Simulation summary

DFT-PBEsol gives AlIn2O6Sc (R3) a calculated Eg (direct) of 2.619 eV. rVV10 predicts that O6Si2Sn (C2) has an atomic volume of 14.0 Å³ per atom. DFT-PBE predicts that Fe3La2Ru3Si4 (P2/m) (under uniaxial strain of -0.5% in the [010] direction) has a net magnetization of 0.35 Bohr magnetons per atom. GW (G₀W₀@PBE) gives ordered PbZr0.5Ti0.5O3 (Pmm2) (remark: doubtful: the step to a band edge, which was taken from another method's bands, may not hold here) a calculated band gap of 3.65 eV. DFT-PBEsol gives Al3Ga2N6Y (P3m1) (-3.6% biaxial strain parallel to (0001)) a cell length a of 2.903 Å, a lattice parameter c of 14.91 Å, a density of 6.001 g/cc, an average nearest-neighbor distance ⟨dNN⟩ of 2.059 Å, a shortest Y–X distance (X in the first shell) of 2.276 Å and a largest Y–ligand distance in the first coordination shell of 2.278 Å. DFT-PBEsol gives N2VW (P3m1) an atomic volume of 9.3 Å³ per atom. When AgAlO2 (R-3m) is measured, the optical gap is 3.6 eV (powder, diffuse reflectance). HSE06+D3(BJ) gives delafossite AgAlO2 (R-3m) a calculated band gap of 2.15 eV. DFT-PBE gives Pb4PtRh (Cmme) an atomic volume of 23.7 Å³ per atom. DFT-PBE predicts that NbRu (P4/mmm) (+2.4% shear deformation between [110] and [001]) has an electronic density of states near the Fermi level (within about 0.2 eV) of 1.201 states/eV per atom, a Fermi velocity averaged over the Fermi surface of 4.462 10⁵ m/s, an E_strained − E_unstrained of 1.560 meV atom⁻¹ and a shearing stress of 1.243 GPa. Stillinger-Weber (force field) predicts that ordered ZnS0.5Se0.5 (P-4m2) (+1.5% biaxial strain parallel to (001)) has an atomic volume of 21.8 Å³ per atom. DFT-PBEsol predicts that W3GeO8 (Pmmm) has a ΔHf of -1.85 eV per atom. r2SCAN+rVV10 gives O5Ta2 (Cmmm) (-0.5% biaxial strain parallel to (100)) (remark: doubtful) a conduction-band effective mass of 0.42 m0. DFT-PBEsol predicts that Ge2Si (Imma) has a hole effective mass (harmonic mean over directions) of 0.111 m0. DFT (r2SCAN) gives Al4PAs2Sb (R3m) (+0.5% uniaxial strain along [0001]) an atomic volume of 23.9 Å³ per atom. DFT-PBE gives ordered Cd0.5Zn0.5Se0.75Te0.25 (Pmm2) (+2.4% shear deformation between [001] and [010]) (remark: without LO-TO splitting) a maximum zone-center phonon frequency (no LO-TO splitting) of 195 cm⁻¹. MACE-MPA-0 (machine-learned potential) predicts that Ga2AlP3 (P3m1) (+1% biaxial strain in the (11-20) plane, other dimensions held) has an E_strained − E_unstrained of 2.579 meV atom⁻¹ and an average in-plane stress (tensile positive) of 1.946 GPa. rVV10 predicts that ordered MoS0.75Te1.25 (Cm) (under uniaxial strain of -3.6% in the [010] direction) has an atomic volume of 23.3 Å³ per atom. DFT (LDA) predicts that Co2Au3In3 (P3m1) (+1.5% uniaxial strain along [0001]) (remark: doubtful) has an E_strained − E_unstrained of 0.355 meV atom⁻¹. DFT (r2SCAN) predicts that NbO8TiV2 (Cmmm) (+1.2% biaxial strain parallel to (100)) has an electronic density of states near the Fermi level (within about 0.4 eV) of 0.310 states/eV per atom, a spin polarization near the Fermi level of 99.48 %, a largest local spin magnetic moment μ_spin of 1.157 μ_B, an E_strained − E_unstrained of 5.589 meV atom⁻¹ and an average in-plane stress (tensile positive) of 6.858 GPa. r2SCAN+D3(BJ) predicts that AsIn2Sb2Sc (P-6m2) has a calculated band gap of 0.00 eV. SCAN gives Ga2NbTi (Pmmm) (-0.75% biaxial strain parallel to (001)) an atomic volume of 15.6 Å³ per atom. GFN1-xTB (tight binding) gives Ag3Br2Cl2Cu (R-3m) (at p = 4 GPa) an atomic volume of 20.6 Å³ per atom. DFT-PBE predicts that NbSi4W (C2/m) (under uniaxial strain of +1.5% in the [010] direction) has a largest W–ligand distance in the first coordination shell of 2.679 Å and a mean lateral strain ε_lat of -0.392 %. DFT (r2SCAN) gives SiO2 (Fd-3m) (+3.6% uniaxial strain along [001], other dimensions held) (remark: doubtful) a hole effective mass (harmonic mean over directions) of 1.417 m0.